formula; symmetry; case; theory; result; measured
chalcopyrite CdSiAs₂; -; -; evGW0; computed band gap E_g 1.6 eV; band gap 1.55 eV (chalcopyrite)
BaIn2Sb4; Pnma; -; r2SCAN+rVV10; mean atomic volume 33 A^3/atom; -
PdSe; P4₂/m; V_Se (q = 0) center, Se-rich limit; r2SCAN+rVV10; E_form 3.1 eV; -
La2Sn2O7; P21/c; -; r2SCAN meta-GGA; K_0 51 GPa; La2Sn2O7 (Fd-3m): bulk modulus 183 GPa (powder, synchrotron XRD in diamond anvil cell)
Co2Ta4Se13; C2/m; -; r2SCAN+rVV10; ΔE_f -0.7 eV/atom; -
Sc₂TiRe₃; R3̄m; -; r2SCAN meta-GGA; "density ρ 11.05 g/cm^3; decomposition energy (negative if stable) 5 meV/atom; crystal binding energy relative to isolated atoms 6.24 eV/atom; total density of states (TDOS) at E_F 1.00 per eV per atom"; -
Hf₂CuAs; P2₁/m; -; r2SCAN meta-GGA; "modulus of rigidity 88 GPa; elastic modulus (E) 222 GPa"; -
CuGa₂AsTe₂; I4̄m2; -; HSE06 hybrid DFT; "computed smallest valence-to-conduction band separation at the same k-point 0.93 eV; computed E_g^SOC 0.74 eV"; -
HfZr₂C₃; P3̄m1; -; DFT-LDA; ΔE_f -1.0 eV/atom; -
Zr₃Nb₂Ge₃ (101̄1) surface; P6₃/mcm; -; r2SCAN meta-GGA; work function φ 3.5 eV; -
AgBiS2; R-3m; -; r2SCAN meta-GGA; energy separation to the next band at the valence band maximum 0.69 eV; -
Ag₂HgSnTe₂Se₂; P1; -; HSE06+D3; ΔE_f -0.2 eV/atom; -